Calculated properties

We ran r2SCAN on LiCuP2N4 [I-4, #82] and found that its bulk modulus is 184 GPa.
We ran r2SCAN+U on Mn3MoO6 [R3, #146] and found that its bulk modulus is 132 GPa.
When Ti6FeC7 [R-3, #148] is calculated with r2SCAN, the bulk modulus is 258 GPa.
When NaAgFe2S4 [P21] is calculated with r2SCAN, the bulk modulus is 51 GPa.
As measured, AlPO4 (Cmcm) has a bulk modulus of 118 GPa. We ran r2SCAN on AlPO4 [Cmcm] and found that its bulk modulus is 135 GPa.
We ran r2SCAN+U on HgNi5O6 [R-3m, #166] and found that its bulk modulus is 185 GPa.
We ran r2SCAN on HfRuB2 [Pnma, #62] and found that its bulk modulus is 254 GPa.
We ran r2SCAN on NiRh2Pd2CdZn4 [P4/mmm, #123] and found that its bulk modulus is 165 GPa.